Mg3Sb2 (P-3m1), -2.25% biaxial strain in the (0001) plane, other dimensions held by GLLB-SC -> calculated band gap 1.02 eV [experimental value: unstrained Mg3Sb2 (P-3m1): band gap = 0.82 eV (0 K)]
tetragonal FeNiCdPb (#99) by DFT (PBEsol) -> cell length a 3.174 Å, unit-cell parameter c 6.490 Å, ρ 11.02 g cm⁻³, mean nearest-neighbour (NN) spacing 2.730 Å
tetragonal Ta3Mo (#123), -0.75% biaxial strain in the (001) plane by DFT-LDA -> out-of-plane strain normal to (001) 0.797 %
TlGaAlP3 (Imm2) by DFT (PBE) -> calculated band gap 0.95 eV
orthorhombic PbTiO3 (#38) by DFT (PBE) -> ρ 7.753 g cm⁻³, mean nearest-neighbour (NN) spacing 1.985 Å, cell length a 3.908 Å, unit-cell parameter b 5.687 Å, unit-cell parameter c 5.840 Å, ⟨d⟩ from the Ti site to its 6 NNs 2.027 Å [experimental value: PbTiO3 (macedonite, tetragonal, P4mm): density = 7.82 g/cm³ (natural mineral)]
hexagonal NaPbSi (#194) by r2SCAN meta-GGA -> enthalpy of formation 0.15 eV/atom
trigonal CoAuCu (#156) by optB88-vdW -> enthalpy of formation 0.27 eV/atom
monoclinic Hf3TaTi2N6 (#12), -3% biaxial strain in the (001) plane by r2SCAN meta-GGA -> largest Hf–ligand distance in the first coordination shell 2.226 Å, out-of-plane strain normal to (001) 2.268 %
rhombohedral FeF3 (R-3c), +3% biaxial strain in the (0001) plane, other dimensions held by PET-OMat-S (machine-learned potential) (remark: doubtful: the cell's symmetry or starting geometry may have kept it from a lower structure) -> highest Γ-point phonon frequency of the simulation cell 665.6 1/cm, ΔE vs. the undeformed cell 12.26 meV per atom, mean in-plane stress σ_∥ (positive = tensile) -2.669 GPa
orthorhombic CaAg (#63) by revTPSS (remark: doubtful: it includes the strain energy of another functional's geometry) -> enthalpy of formation -0.23 eV/atom [experimental value: formation enthalpy = -56 kJ/mol (alpha-TlI type, solution calorimetry)]
WC-type TaN, +1% biaxial strain in the (0001) plane by SevenNet-0 (machine-learned potential) -> volume per atom 11.1 Å^3/atom [experimental value: unstrained TaN (P-6m2): volume = 10.78 Å³/atom (diffraction)]
trigonal CdCo2O3 (#156) by PET-OMat-S (machine-learned potential) (remark: not the ground state; without LO-TO splitting) -> highest Γ-point phonon frequency 549 1/cm
trigonal In5AlP6 (#156) by PBEsol+D3(BJ) -> lowest zone-center optical phonon frequency (negative if imaginary) 33.89 1/cm
orthorhombic ScGaZnO4 (#74) by SevenNet-0 (machine-learned potential) (remark: without LO-TO splitting) -> highest Γ-point phonon frequency 629 1/cm
VPtNi (Pmmm) by DFT (PBEsol) -> lowest zone-center optical phonon frequency (negative if imaginary) 83.59 1/cm
infinite-layer CaFeO2 (#123) by SCAN (remark: doubtful) -> volume per atom 11.9 Å^3/atom [experimental value: volume = 12.69 Å³/atom (diffraction)]
rhombohedral BiNiO3 (#161), no spin by RPBE -> calculated band gap 0.00 eV [experimental value: BiNiO3 (triclinic distorted perovskite, P-1): band gap = 1.1 eV (powder, soft X-ray emission and absorption)]
AgSn (P-6m2) by DFT (PBEsol) -> DOS near E_F (about ±0.2 eV) 0.340 states/eV per atom, mean magnitude of the group velocity on the Fermi surface 11.82 10⁵ m/s
B20 RuSi by GW (G₀W₀@PBE) -> calculated minimum vertical band gap 0.479 eV [experimental value: band gap = 0.26 eV (electrical transport)]
tetragonal Li2CaGeO4 (#121), -1.5% biaxial strain in the (001) plane, other dimensions held by PW91 (remark: doubtful) -> hole effective mass m_h* harmonically averaged over directions 1.817 m₀
HfZrSn4S12, two-dimensional (2D) nanosheet, +2% uniaxial strain along a shortest lattice vector by DFT (PBE) -> hole effective mass m_h* harmonically averaged over directions 0.419 m₀, ΔE vs. the undeformed cell 3.007 meV per atom, uniaxial stress as force per unit width (positive for tension) 1.291 N/m
hexagonal TaNb3N4 (#187) by PET-MAD-S 1.6 (machine-learned potential) -> modulus of rigidity (Hill average) 182.8 GPa, Hill-averaged Young's modulus 439.5 GPa, c11 487.7 GPa, c12 174.2 GPa, c13 74.37 GPa, c33 591.2 GPa
Li3BaGaTe4 (P-43m) by DFT (PBEsol) -> enthalpy of formation -0.68 eV/atom
orthorhombic MgZnSnO4 (#74), at 6 GPa by DFT (PBEsol) -> cell length a 5.969 Å, unit-cell parameter b 6.180 Å, unit-cell parameter c 8.579 Å, ρ 5.717 g cm⁻³, mean nearest-neighbour (NN) spacing 1.994 Å, minimum first-shell distance around Zn 2.083 Å